Crystal & Symmetry & Case & Functional & Result & measured \\
\hline
rhombohedral double perovskite Pb₂ScTaO₆ & - & - & r2SCAN & density 8.98 g/cm³; E_compound − E_competing phases 12 meV per atom; atomisation energy per atom 6.06 eV/atom & - \\
Th & Fm-3m & - & r2SCAN & cell volume per atom 32.0 Å^3/atom & volume = 32.86 Å³/atom (diffraction) \\
HgInF₅ & #47 & - & HSE06 & magnetic moment 0.00 μB/atom & - \\
Hf2CS2 & P-3m1 & - & r2SCAN+rVV10 & density 8.03 g/cm³; E_compound − E_competing phases 114 meV per atom; atomisation energy per atom 6.87 eV/atom; D(EF) 0.17 per eV per atom & - \\
LaGaGe₂ & #164 & - & r2SCAN & density 6.33 g/cm³; E_compound − E_competing phases 57 meV per atom; atomisation energy per atom 4.21 eV/atom; D(EF) 0.53 per eV per atom & - \\
HfH₂ & #62 & - & r2SCAN & computed E_gap 0.00 eV & - \\
KBSe₃ & #9 & spin-restricted & r2SCAN+rVV10 & density 3.82 g/cm³; atomisation energy per atom 3.71 eV/atom & - \\
BaSrMn4P4 & P4/mmm & - & r2SCAN & enthalpy of formation -1.02 eV/atom & - \\